1. WTi5 (space group P4/mmm, tetragonal): GAM density of states within about 0.2 eV of the Fermi level 2.027 states/eV per atom
2. Nb8AsP7 (space group Cmm2), +0.8% biaxial strain in the (010) plane: r2SCAN+SOC volume 16 Å³ per atom
3. SrSiO3 (strontium metasilicate) (space group Pm-3m, cubic): B3PW91 volume 10 Å³ per atom; vs experiment: SrSiO3 (C2/c): volume = 14.92 Å³/atom (293 K, diffraction)
4. Nb2VTiN2 (space group Imm2, orthorhombic), on the lattice of TiVMo2N2: r2SCAN+SOC density of states within about 0.2 eV of the Fermi level 0.679 states/eV per atom
5. Hg2Cd3SeTe4 (space group R3m, rhombohedral): PET-OMat-S (machine-learned potential) lowest optical phonon at the zone centre (negative if imaginary) 17.91 cm⁻¹, mean lattice thermal conductivity at 300 K 1.359 W/(m K), lattice thermal conductivity across the c axis at 300 K 1.434 W/(m K), mean lattice thermal conductivity at 300 K with a single isotope of each element 1.365 W/(m K)
6. NaIrS2 (space group R-3m), on the lattice of AgIrS2: DFT (PBEsol) computed band gap 0.5 eV
7. GaBP2 (space group P-4m2, tetragonal): DFT-LDA (remark: without LO-TO splitting) highest zone-center phonon 688 cm⁻¹
8. CdCu2Mg (space group Fm-3m, cubic): mBEEF computed band gap 0.0 eV